Simulation summary

Calculations on TaRu (11$\bar{2}$0) (R$\bar{3}$m, no. 166) (7.3 Å film) with LDA yield an electronic density of states near the Fermi level (within about 0.2 eV) of 1.215 states/eV per atom.

With PET-MAD-S 1.6 (machine-learned potential), we obtain for ordered Sn$_{0.25}$Ge$_{0.75}$F$_2$ (C2, no. 5) an average volume per atom of 16.7 Å³ per atom.

Calculations on ilmenite LiNbO$_3$ (10$\bar{1}$1) (4.3 Å film) with HSE06@PBE yield an E$_{vac}$ − E$_{CBM}$ of 3.25 eV. In the lab, LiNbO3 (R3c) shows an electron affinity of 1.5 eV.

With HSE06, we obtain for a film, in (001) orientation, of AgCl (about 11 Å thick) an ionization potential of 6.40 eV.

Calculations on a germanium-on-aluminum substitution in w-AlN (under -0.5% of biaxial strain in the (0001) plane, 1 in 18) with PBEsol (remark: doubtful) yield a net spin magnetization integrated over the cell of 0.926 μ_B.

With rev-vdW-DF2, we obtain for BN (P$\bar{6}$m2, no. 187) an effective mass of electrons of 0.84 mₑ.

With HSE06@PBE, we obtain for SnGeSe2 (P21/m) a calculated direct gap E$_g$,dir of 1.253 eV.

With PET-OMat-S (machine-learned potential), we obtain for NiPt$_7$GeSi$_7$ (Pm, no. 6) a formation energy of -0.61 eV per atom.

Calculations on WMoS2Te2 (P-6m2) with PBE+D3(BJ) yield a cell parameter a of 3.307 Å and a unit-cell parameter c of 12.98 Å.

Calculations on the (001) surface of Mo (Im-3m) (6.3 Å film) with PBE yield a work function Φ of 3.88 eV. Measurements on it find a work function of 4.4 eV (single crystal, (001) face).

Calculations on a two-dimensional (2D) nanosheet of Sn$_2$BiNbO$_6$ (R3, no. 146) (1 layer) with r2SCAN+rVV10 yield an average nearest-neighbor distance of 2.065 Å, a thickness excluding van der Waals radii of 4.420 Å and a cell parameter a of 5.539 Å.

With PBEsol, we obtain for CoNiAl$_2$ (110) (P4/mmm, no. 123) (11.9 Å film) (remark: doubtful: it includes the strain energy of another functional's geometry) an E$_{surf}$ of 2.01 J m⁻².

Calculations on a zirconium-on-lanthanum substitution in La$_2$Zn$_{17}$ (R$\bar{3}$m, no. 166) (1 in 4) with r2SCAN yield a cell parameter a of 8.941 Å, a unit-cell parameter c of 13.05 Å, an average distance from the impurity site to the 19 nearest atoms of 3.239 Å and a relative variation of the volume per atom of -2.614 %.

Calculations on a selenium-on-bromine substitution in PtPBr (P3m1, no. 156) (1 in 9) with TPSS yield an electronic density of states near the Fermi level (within about 0.4 eV) of 0.252 states/eV per atom.

With r2SCAN, we obtain for a neutral tellurium-site vacancy (site 3 of 4) in Pt$_3$Se$_2$Te$_4$ (Cm, no. 8) (27-atom cell) an average outward breathing displacement of the defect's nearest neighbours of 0.062 Å and a largest host-atom relaxation distance of 0.146 Å.

With PBEsol, we obtain for LaIr$_2$Si$_2$ (100) (I4/mmm, no. 139) (6.2 Å film) (remark: doubtful: it includes the strain energy of another functional's geometry) an E$_{surf}$ of 2.02 J m⁻².

With r2SCAN, we obtain for a neutral Na-on-Si antisite in NaSi2 (P4132) (24-atom cell) an average outward breathing displacement of the defect's nearest neighbours of 0.437 Å and a largest host-atom relaxation distance of 0.667 Å.

Calculations on a neutral nitrogen-site vacancy (next to 3 Ta and 3 W) in TaWMoN$_3$ (P3m1, no. 156) (24-atom cell, from the pure elements) with PBE yield a formation enthalpy of 1.87 eV.

With LDA (VWN), we obtain for a two-dimensional (2D) nanosheet of TiAsCl (P3m1, no. 156) (3 layers) a calculated direct gap E$_g$,dir of 0.718 eV.

Calculations on Sr$_2$TiSnO$_6$ (100) (I4/m, no. 87) (8.3 Å film) with LDA yield an E$_{surf}$ of 1.36 J m⁻².

Calculations on a neutral As vacancy in Zn2SiGeAs4 (I-4) (40-atom cell, from the pure elements) with PBE+D3 (remark: doubtful: it includes the strain energy of another functional's geometry) yield a formation enthalpy of 2.13 eV.

Calculations on β-Y2Si2O7 (C2/m) with r2SCAN yield a calculated largest gap near E$_F$ of 5.492 eV and a calculated gap between the highest occupied and lowest unoccupied levels of 5.492 eV.

With PBEsol, we obtain for ordered TaAs$_{0.5}$P$_{0.5}$ (Imm2, no. 44) an electronic density of states near the Fermi level (within about 0.2 eV) of 0.141 states/eV per atom.

With PBE, we obtain for a sulfur-on-antimony substitution (site 2 of 5) in AlB$_4$Sb$_5$ (Cm, no. 8) (1 in 15) an electronic density of states near the Fermi level (within about 0.4 eV) of 0.161 states/eV per atom.

With vdW-DF-cx, we obtain for KMgSb (100) (P4/nmm, no. 129) (4.8 Å film) an ionization potential of 2.80 eV.

Calculations on CoAg (11$\bar{2}$0) (P$\bar{6}$m2, no. 187) (5.3 Å film) with PBEsol (remark: doubtful) yield a spin polarization ratio near the Fermi energy of -64.47 %.

Calculations on a neutral phosphorus antisite on the gallium site (site 5 of 6) in Ga$_6$P$_2$As$_3$Sb (P3m1, no. 156) (36-atom cell) with PBEsol0 yield a calculated largest gap near E$_F$ of 0.985 eV and a calculated gap between the highest occupied and lowest unoccupied levels of 0.985 eV.

Calculations on a neutral carbon antisite on the silicon site (next to 2 C) in Si$_4$C$_3$Ge (P$\bar{4}$m2, no. 115) (32-atom cell) with PBE yield an electronic density of states near the Fermi level (within about 0.4 eV) of 0.137 states/eV per atom.

With r2SCAN+D3(BJ)-ATM, we obtain for a sheet of 1T-TiTe2 (P-3m1) (1 layer) a work function Φ of 4.95 eV. Measurements on TiTe2 (1T-CdI2 type, P-3m1) find a work function of 5.5 eV ((001) face, very-low-energy electron diffraction).

With RPBE, we obtain for Ge substituting for Si in stishovite (SiO2) (P42/mnm) (1 in 8) a calculated largest gap near E$_F$ of 4.879 eV and a calculated gap between the highest occupied and lowest unoccupied levels of 4.879 eV. In the lab, undoped SiO2 (P42/mnm) shows an optical gap of 8.75 eV (single crystal, 290 K, optical absorption threshold).

Calculations on BaNi$_2$As$_2$ (001) (C2/m, no. 12) (4.0 Å film) with PBEsol yield an electronic density of states near the Fermi level (within about 0.2 eV) of 0.622 states/eV per atom.

Calculations on Ca$_3$Zn$_6$As$_3$Bi$_2$P (P31m, no. 157) with PBE yield a calculated electronic band gap of 0.00 eV.